{"compound": "NaAuF4", "space_group": "I4/mcm", "system": "gap: HSE06, wavelength: 589, thickness: 500", "method": "r2SCAN with independent particles and HSE06's gap, at long wavelengths", "n(0) (IPA)": 1.63, "long-wavelength birefringence in the independent-particle approximation": 0.109}
{"compound": "ZrNbC2", "space_group": "R-3m", "method": "GGA-PBEsol", "E_f [eV per atom]": -0.80}
{"compound": "Li9Cu5Si5", "space_group": "I-4, no. 82", "method": "r²SCAN", "E_f [eV per atom]": -0.24}
{"compound": "Ca2AcCu3O6", "space_group": "C2/m, no. 12", "method": "r2SCAN+rVV10", "mass density [g/cm^3]": 6.54, "cohesive energy per atom [eV per atom]": 5.31, "N(EF) [per eV per atom]": 0.14}
{"compound": "Nb3O7F", "space_group": "Cmm2, no. 35", "method": "HSE06", "calculated band-gap energy [eV]": 3.44, "experimental value": "Nb3O7F (Cmmm): band gap = 3.39 eV (powder, UV-Vis diffuse reflectance)"}
{"compound": "MgCuGe", "space_group": "P4/nmm, no. 129", "method": "r²SCAN", "E_f [eV per atom]": -0.20}
{"compound": "Sr2Mg(BO3)2", "space_group": "C2/m", "method": "r²SCAN", "mh* along the heaviest direction [mₑ]": 25.23, "separation ΔE between the top valence band and the next lower band at the hole band edge [eV]": 0.13, "smallest splitting between the lowest and next conduction bands near the conduction band minimum [eV]": 0.35, "minimum splitting between the top two valence bands near the VBM [eV]": 0.00}
{"compound": "vacancy-ordered double perovskite Cs2TeCl6", "space_group": "Fm-3m, no. 225", "method": "HSE06", "calculated smallest direct band-gap energy Eg,dir [eV]": 3.52}
{"compound": "YbAgPb", "space_group": "P-62m, no. 189", "method": "r²SCAN", "net magnetic moment μ [Bohr magnetons per atom]": 0.00}
{"compound": "β-MgH2", "space_group": "Pa-3, no. 205", "system": "(311) facet", "method": "r²SCAN", "surface energy [J/m²]": 0.57}
{"compound": "Si2(CN2)N2", "space_group": "Aea2", "method": "r²SCAN", "calculated band-gap energy [eV]": 4.93}
{"compound": "AgScP2S6", "space_group": "P-31c, no. 163", "method": "HSE06+D3", "net magnetic moment μ [Bohr magnetons per atom]": 0.00}
{"compound": "Sr3Hg11Te2", "space_group": "R-3m", "method": "r2SCAN+rVV10", "mass density [g/cm^3]": 10.07, "energy relative to the most stable decomposition products [meV/atom]": 32, "cohesive energy per atom [eV per atom]": 1.80, "N(EF) [per eV per atom]": 0.25}
{"compound": "Pd2AgAuH2", "space_group": "Cmmm, no. 65", "method": "r²SCAN", "volume per atom [Å³/atom]": 11.6}
{"compound": "chalcopyrite CdGeP2", "method": "r2SCAN+rVV10", "remark": "without LO-TO splitting", "highest optical phonon frequency at Γ [cm-1]": 389}
{"compound": "LiNi2Si", "space_group": "Fm-3m, no. 225", "method": "r²SCAN", "minimum over directions of the r2SCAN phonon-limited resistivity ρ at 300 K [μΩ·cm]": 6.36, "ratio of the largest to the smallest principal resistivity calculated with r2SCAN": 1, "ρph(77 K) from Ziman's formula with r2SCAN [μΩ·cm]": 0.81, "temperature coefficient of the phonon-limited resistivity at 300 K in r2SCAN [% per K]": 0.38, "Drude relaxation time at 300 K (r2SCAN) [fs]": 15.8, "plasma energy ħω_p (r2SCAN) [eV]": 6.98}
{"compound": "HgPdCl6", "space_group": "P42/m", "system": "no spin", "method": "r2SCAN+rVV10", "E_f [eV per atom]": -0.70}
{"compound": "BiIrTe", "space_group": "Pca21, no. 29", "method": "rev-vdW-DF2", "volume per atom [Å³/atom]": 23.8}
{"compound": "Rh3S4", "space_group": "C2/m, no. 12", "method": "r²SCAN", "E_f [eV per atom]": -0.53}
{"compound": "CsCuO", "space_group": "Cmcm", "method": "r²SCAN", "electronic contribution to the dielectric constant from r2SCAN": 3.95}
{"compound": "BaIrIn2", "space_group": "Cmcm, no. 63", "method": "r2SCAN+rVV10", "net magnetic moment μ [Bohr magnetons per atom]": 0.00}
{"compound": "CaIn2As2", "space_group": "P63/mmc, no. 194", "method": "r2SCAN+rVV10", "E_f [eV per atom]": -0.77}
{"compound": "CoBe", "space_group": "Pm-3m", "method": "GGA-PBE", "net magnetic moment μ [Bohr magnetons per atom]": 0.18}
{"compound": "LiMgH3", "space_group": "R3c, no. 161", "method": "r²SCAN", "hydrostatic piezoelectric strain constant [pC/N]": 5.1, "minimum principal piezoelectric strain coefficient for a field along the polar axis [pC/N]": 1.5, "maximum shear piezoelectric coefficient [pC/N]": 1.1, "max. thickness-shear k² [%]": 0.0}